{"compound": "NiCuAl2", "space_group": "P2/m", "method": "EAM (force field)", "remark": "doubtful: it relaxed to a cell whose proportions differ from the given one's by over 8%", "volume per atom [Å³ per atom]": 14.2}
{"compound": "Ni", "space_group": "Fm-3m", "method": "DFT (PBEsol)", "volume per atom [Å³ per atom]": 10.4, "experiment": "volume 10.94 Å³/atom (diffraction)"}
{"compound": "HfSnS4", "space_group": "P-3m1", "method": "DFT (LDA)", "volume per atom [Å³ per atom]": 21.3}
{"compound": "Mn6FeNi7", "space_group": "P4/mmm", "system": "biaxially strained by -1.5% in the (001) plane", "method": "SevenNet-0 (machine-learned potential)", "remark": "doubtful: it relaxed to a cell whose proportions differ from the given one's by over 8%", "volume per atom [Å³ per atom]": 12.1}
{"compound": "ZrMoN2", "space_group": "P-6m2", "method": "PET-OMat-S (machine-learned potential)", "volume per atom [Å³ per atom]": 10.9}
{"compound": "cubic KTaO3", "system": "biaxially strained by -1% in the (001) plane", "method": "DFT (PBEsol)", "volume per atom [Å³ per atom]": 12.5, "experiment": "unstrained KTaO3 (Pm-3m): volume 12.69 Å³/atom (298 K, diffraction)"}
{"compound": "Ga6P5As", "space_group": "Cm", "method": "optB88-vdW", "volume per atom [Å³ per atom]": 21.8}
{"compound": "Pb3SSe2", "space_group": "P-3m1", "method": "DFT (PBE)", "volume per atom [Å³ per atom]": 29.2}
{"compound": "spinel Si3N4", "method": "PBE+D3(BJ)", "volume per atom [Å³ per atom]": 8.3, "experiment": "Si3N4 (P63/m): volume 10.39 Å³/atom (200 K, diffraction)"}
{"compound": "Pb2SSe", "space_group": "P4/mmm", "method": "rev-vdW-DF2", "volume per atom [Å³ per atom]": 28.0}
{"compound": "HfIn3N4", "space_group": "Pm-3m", "method": "PET-OMAD-S (machine-learned potential)", "volume per atom [Å³ per atom]": 12.5}
{"compound": "cubic ZnS", "method": "DFT (PBE)", "volume per atom [Å³ per atom]": 20.1, "experiment": "volume 19.84 Å³/atom (diffraction)"}
{"compound": "NbP", "space_group": "P63/mmc", "system": "started as wurtzite", "method": "DFT (PBEsol)", "volume per atom [Å³ per atom]": 18.9}
{"compound": "GaAl3O6", "space_group": "R-3", "system": "R-3 order with 12% unlike pairs", "method": "DFT (PBE)", "volume per atom [Å³ per atom]": 9.1}
{"compound": "HfZrO4", "space_group": "Pmmn", "system": "at 4.5 GPa", "method": "PET-OMAD-S+D3(BJ) (machine-learned potential)", "volume per atom [Å³ per atom]": 10.5}
{"compound": "K3Co2NiF9", "space_group": "R-3m", "method": "PBE+U", "volume per atom [Å³ per atom]": 15.1}
{"compound": "WMoTe4", "space_group": "P-6m2", "system": "[1-100] axis strained uniaxially by +1.6%", "method": "rVV10", "volume per atom [Å³ per atom]": 26.8}
{"compound": "SrAl2TiO6", "space_group": "R32", "system": "P = 2.5 GPa", "method": "DFT (PBEsol)", "volume per atom [Å³ per atom]": 9.8}
{"compound": "RhCu3", "space_group": "Cmmm", "method": "PET-OMat-S (machine-learned potential)", "volume per atom [Å³ per atom]": 12.5}
{"compound": "Ta2AlN3", "space_group": "P-6m2", "system": "at 4 GPa", "method": "DFT (LDA)", "volume per atom [Å³ per atom]": 9.8}
{"compound": "GaN", "system": "biaxially strained by +2.4% in the (11-20) plane", "method": "DFT (PBEsol)", "volume per atom [Å³ per atom]": 11.8, "experiment": "unstrained GaN (P63mc): volume 11.52 Å³/atom (diffraction)"}
{"compound": "Ta2NbSi6", "space_group": "C222", "method": "DFT (PBEsol)", "volume per atom [Å³ per atom]": 14.3}
{"compound": "TaNbO4", "space_group": "Cmmm", "system": "at 4 GPa", "method": "PET-OMat-S (machine-learned potential)", "volume per atom [Å³ per atom]": 12.0}
{"compound": "Er3Co13C2", "space_group": "P6/mmm", "method": "DFT (PBE)", "volume per atom [Å³ per atom]": 12.5}
{"compound": "ScInAlN3", "space_group": "Cm", "system": "-1.2% biaxial strain in the (001) plane", "method": "DFT (PBEsol)", "volume per atom [Å³ per atom]": 10.7}
{"compound": "SnHgS2", "space_group": "P4mm", "method": "rev-vdW-DF2", "volume per atom [Å³ per atom]": 24.9}
{"compound": "ZnNi4O7", "space_group": "C2/c", "method": "PBE+U", "volume per atom [Å³ per atom]": 12.3}
{"compound": "TiSnS4", "space_group": "I-4", "system": "[001] axis strained uniaxially by -3%", "method": "DFT (LDA)", "volume per atom [Å³ per atom]": 23.7}
{"compound": "B2 CoAl", "space_group": "Pm-3m", "system": "-0.5% biaxial strain in the (110) plane", "method": "DFT (PBE)", "volume per atom [Å³ per atom]": 11.5}
{"compound": "Os4GeSi3", "space_group": "R3", "method": "DFT (PBEsol)", "volume per atom [Å³ per atom]": 13.6}
{"compound": "W6CdPbSe6", "space_group": "P-6", "method": "PET-OMat-S (machine-learned potential)", "volume per atom [Å³ per atom]": 22.2}
{"compound": "α-cristobalite SiO2", "method": "AM05", "volume per atom [Å³ per atom]": 13.4, "experiment": "volume 14.11 Å³/atom (10 K, diffraction)"}